Simulation summary

## zinc-blende Si0.5Sn0.5, +0.75% biaxial strain parallel to (111)
rMS-RPBEl results
calculated band gap: 0.58 eV

## AsSe4Ti [P2/m], lattice fixed to that of TiAsS4
HSE06+D3(BJ) results
calculated band gap: 0.00 eV

## Bi2Ru [C2/m]
hybrid DFT (HSE06) results
calculated band gap: 0.00 eV

## tetragonal yttrium dicarbide, -2% [110] uniaxial strain
PBEsol+SOC results
calculated band gap: 0.00 eV
observed: unstrained YC2 (I4/mmm): band gap = 0 eV (a metal, no gap)

## V5Fe [Cmmm]
hybrid DFT (HSE06) results
calculated band gap: 0.00 eV

## IrMnO4 [P2/m], biaxially strained by +2% in the (100) plane, cell otherwise fixed
DFT (LDA) results
calculated band gap: 0.00 eV

## Cd2S2SeSn [I4mm], biaxially strained by +1.5% in the (110) plane, cell otherwise fixed
SCAN+rVV10 results
calculated band gap: 0.00 eV

## Al3Fe5 [Im-3m]
HSEsol results
calculated band gap: 0.00 eV

## Hg3S2Se [P63mc], +3% biaxial strain parallel to (0001)
hybrid DFT (HSE06) results
calculated band gap: 0.16 eV

## Cu3In3Pd2 [P-62m]
SCAN results
calculated band gap: 0.00 eV

## C6H2B2Cl2O4 [P-1], at p = 1 GPa
HSE06+D3(BJ) results
calculated band gap: 4.36 eV

## NiV8 [I4/mmm]
DFT (PBEsol) results
calculated band gap: 0.00 eV